Simulation summary

Q: What does PBEsol give for a selenium-for-oxygen substitution (site 1 of 3) in a sheet of arsenic dioxide (1 in 16) (remark: doubtful)?
A: The valence band maximum below the vacuum level is 7.37 eV.

Task: estimate the rMS-RPBEl result for a neutral missing iridium atom (site 2 of 3) in B4 Ir5 Sc2 [No. 69] (33-atom cell).
Answer: DOS within ~0.4 eV of EF 0.350 states/eV per atom

Task: estimate the PET-MAD-S 1.6 (machine-learned potential) result for Ba2 F2 Na2 S1 Se1 [No. 74].
Answer: bulk modulus B0 40 GPa

Q: What does HSE06 give for Au5 Cu1 Sn6(10-10) [No. 162] (6.4 Å film) (remark: doubtful: it includes the strain energy of another functional's geometry)?
A: The surface energy per unit area is 0.72 J m⁻².

Q: What does rev-vdW-DF2 give for orthorhombic antimony trisulfide?
A: The cell volume per atom is 24.2 Å3/atom.
As measured, it has a volume of 24.41 Å³/atom (diffraction).

Q: What does r²SCAN give for O1 S2 Yb2(0 1 0) [No. 14] (10.0 Å film)?
A: The average nearest-neighbour interatomic distance is 2.336 Å, the geometric slab thickness excluding atomic radii is 9.609 Å and the minimum interatomic distance is 2.081 Å.

Task: estimate the r2SCAN+D3(BJ)-ATM result for neutral copper on the platinum site in Au2 Cu3 Pt1 [No. 12] (36-atom cell, from the pure elements) (remark: doubtful: it includes the strain energy of another functional's geometry).
Answer: E_form 0.46 eV

Q: What does r²SCAN give for a (110)-oriented slab of Al5 Rh1 Ru4 (about 9 Å thick ({310} on the underlying cubic axes), with Pt for the outermost Al)?
A: The workfunction is 4.83 eV.

Q: What does MACE-MPA-0 (machine-learned potential) give for a nickel-for-platinum substitution in L12 Pt3In [No. 221] (1 in 24)?
A: The ΔE_sub is 0.33 eV.

Q: What does HSE06 give for a neutral Se vacancy (next to 1 Pt and 2 Te) in a sheet of PtTeSe4 (36-atom cell, from the pure elements)?
A: The E_form is 0.04 eV.

Task: estimate the vdW-DF2 result for a sodium-for-molybdenum substitution in molybdenite (molybdenum disulfide) [No. 194] (1 in 18) (remark: doubtful: the moment doesn't fit the electron count, so bands are partly filled on this k-mesh).
Answer: M_tot per cell 1.112 Bohr magnetons and highest spin moment of any atom 0.136 Bohr magnetons

Q: What does vdW-DF3-opt1 give for the (110) surface of Pd2AuZn [Fm-3m] (11.0 Å film)?
A: The DOS within ~0.2 eV of EF is 0.268 states/eV per atom.

Q: What does HSE06 give for Mo2RhNi [I4/mmm]?
A: The DOS within ~0.2 eV of EF is 0.561 states/eV per atom and the ⟨vF⟩ is 5.317 10⁵ m/s.

Task: estimate the PBEsol result for Co1 Ga2(0 1 0) [No. 70] (6.5 Å film).
Answer: workfunction 4.62 eV

Q: What does PBEsol give for Pt3Si [C2/m]?
A: The DOS within ~0.4 eV of EF is 0.330 states/eV per atom.

Task: estimate the HSE06 result for a neutral missing titanium atom (site 3 of 4) in Al2 C3 Ti4 V1 [No. 160] (40-atom cell).
Answer: DOS within ~0.4 eV of EF 0.272 states/eV per atom

Task: estimate the PBEsol result for a neutral argon interstitial in S2 Sc3 [No. 166] (35-atom cell, Sc-rich).
Answer: E_form 3.57 eV

Task: estimate the r²SCAN result for Al1 Mg3 Zn1(1 1 0) [No. 12] (4.2 Å film).
Answer: average nearest-neighbour interatomic distance 2.764 Å, geometric slab thickness excluding atomic radii 2.620 Å and minimum interatomic distance 2.612 Å

Q: What does PBEsol give for Br1 Cl1 O8 Sb4 Y2 [No. 139]?
A: The electron effective mass m* is 0.24 m_0.

Q: What does MACE-MPA-0 (machine-learned potential) give for an antimony-for-lead substitution (next to 1 S and 5 Se) in ordered PbSe0.5S0.5 [No. 129] (1 in 16)?
A: The ΔE_sub is 0.98 eV.

Task: estimate the BEEF-vdW result for a neutral missing sulfur atom (3-fold site) in Ge1 Mn4 S8 [No. 166] (26-atom cell).
Answer: DOS within ~0.4 eV of EF 0.538 states/eV per atom, spin polarization around the Fermi energy -4.73 %, M_tot per cell 28.75 Bohr magnetons and highest spin moment of any atom 4.069 Bohr magnetons

Q: What does r²SCAN give for a neutral Se vacancy (6-fold site) in Cs2ZrSe3 [Cmcm] (24-atom cell, from the pure elements)?
A: The E_form is 3.98 eV.

Task: estimate the HSE06 result for Rh substituting for Co in CaCo2SiP [I4mm] (1 in 10) (remark: doubtful: it includes the strain energy of another functional's geometry).
Answer: ΔE_sub -1.34 eV

Task: estimate the rev-vdW-DF2 result for Ca2 Ir4 P3 Zn1 [No. 115].
Answer: DOS within ~0.4 eV of EF 0.395 states/eV per atom

Q: What does HSE06 give for Pd7InSb2As2 [C2/m]?
A: The DOS within ~0.4 eV of EF is 0.267 states/eV per atom.

Task: estimate the HLE16 result for As2 Pt1 Rb2(1 0 0) [No. 63] (6.6 Å film).
Answer: computed Eg (direct) 1.141 eV

Task: estimate the AM05 result for Ge1 Mn2 [No. 139].
Answer: DOS within ~0.4 eV of EF 1.007 states/eV per atom, spin polarization around the Fermi energy 21.37 % and highest spin moment of any atom 2.308 Bohr magnetons

Q: What does PBEsol give for Ag1 Cs1 Rb1 Sb1 [No. 11]?
A: The computed widest gap in the density of states around EF is 1.108 eV and the computed energy gap between occupied and unoccupied states is 1.108 eV.

Task: estimate the PBEsol result for a neutral In-on-Al antisite (site 2 of 4) in InAl3P4 [P-4m2] (32-atom cell, from the pure elements).
Answer: E_form 0.83 eV

Task: estimate the r2SCAN+rVV10 result for a nickel-for-cobalt substitution in Co1 Fe2 [No. 139] (1 in 9) (remark: doubtful: it includes the strain energy of another functional's geometry).
Answer: ΔE_sub 0.47 eV

Task: estimate the r²SCAN result for Ag6InAl [P4/mmm].
Answer: unit-cell parameter a 4.097 Å and c 8.332 Å

Q: What does HSE06 give for an arsenic-for-silicon substitution in Lu5 Si3 [No. 193] (16.7% As)?
A: The DOS within ~0.4 eV of EF is 0.402 states/eV per atom.